First-principles data

Within VASP (PBEsol with hybrid band edges), AlSb with 10^20.62 zinc dopant atoms per cubic centimetre, synthesized at 700 °C with the anion share set to 0.9 is found to have a log10 of the free hole concentration p in cm⁻³ of 19.90, an acceptor binding energy of 0.0335 eV and a supersaturation Δμ of 0.146 eV. 1H-CaAlSi (10-11) was studied in DFT-PBE, where its surface energy σ equals 0.75 J m⁻². Ba2PtH [P-3m1] was studied in r2SCAN+rVV10, where its net magnetization equals 0.00 μB per atom. VNi6Al [Fm-3m] was studied in DFT (r2SCAN), where its formation enthalpy equals -0.32 eV atom⁻¹. Within r2SCAN+rVV10, Ba2Pb2Ti3O10 [C2] is found to have a cell volume per atom of 13.4 A^3/atom. Within our DFT code (PBE), Rh3Ti alloyed with 5% V occupying Ti sites is found to have an APB energy on the glide plane of 315 mJ/m², a cross-slip plane antiphase boundary energy of 303 mJ/m² and a relative lattice constant change Δa/a due to the solute of -0.250 %. Within DFT (r2SCAN), tetragonal NaLi3SiO4 [I4_1/a] is found to have a net magnetization of 0.00 μB per atom. CsAu(IO3)4 [C2] was studied in hybrid DFT (HSE06), where its calculated smallest direct band-gap energy E_g,dir equals 3.71 eV. Experimentally, it has a band gap of 2.6 eV. ZnTe, doped with 10^19.9 cm⁻³ As, grown at 1000 °C with anion share 0.2 was studied in HSE (33% exact exchange) defect energies in mass action, where its log10 of the free hole concentration p in cm⁻³ equals 19.81, its log10 concentration at the solubility limit (at./cm³) equals 19.83 and its supersaturation Δμ equals 0.0309 eV. the Ga3InSb4 system at a strain level of −1.2 percent was studied in VASP (HSE06, coarse mesh), where its radiative recombination rate constant B equals 0.845 10⁻¹⁰ cm³/s, its log10 of the phononless electron Auger coefficient equals -28.20 cm⁶/s, its common logarithm of the Auger coefficient for the direct ehh process equals -27.17 cm⁶/s and its energy of the lowest X or L valley above the Γ valley equals 0.287 eV. orthorhombic NaLiTe [Pnma] was studied in DFT (r2SCAN), where its density equals 3.56 g/cm³, its formation energy ΔE_cp relative to the most competing phases equals -15 meV/atom and its energy of cohesion equals 2.82 eV atom⁻¹. NaB5C [P4mm] was studied in DFT (r2SCAN), where its density equals 2.21 g/cm³, its formation energy ΔE_cp relative to the most competing phases equals 10 meV/atom and its energy of cohesion equals 5.85 eV atom⁻¹.